[DFT-PBEsol] hexagonal MnCoGe (P63/mmc): magnetic moment per atom = 0.93 μ_B/atom; vs observed: saturation moment per atom = 0.9267 μB (hexagonal Ni2In-type, literature measurement)
[HISS] FeIr2Al3 (P4/mmm): magnetic moment per atom = 0.01 μ_B/atom
[r2SCAN+rVV10] Sc2MnAgC (P4/mmm), +1% [001] uniaxial strain: magnetic moment per atom = 0.00 μ_B/atom
[DFT-PBEsol] Mg2MnHf3Ir6 (Immm): magnetic moment per atom = 0.41 μ_B/atom
[DFT-HSE06] Hf2CrN (Immm) (remark: doubtful: it relaxed to a cell whose proportions differ from the given one's by over 8%): magnetic moment per atom = 0.60 μ_B/atom
[vdW-DF2] CrIr3 (Pm-3m): magnetic moment per atom = 0.34 μ_B/atom
[DFT-PBEsol] Y6Co4NiPd (I4/mmm), -1.2% [100] uniaxial strain: magnetic moment per atom = 0.15 μ_B/atom
[DFT-r2SCAN] Eu2PdPtGe6 (Amm2): magnetic moment per atom = 1.36 μ_B/atom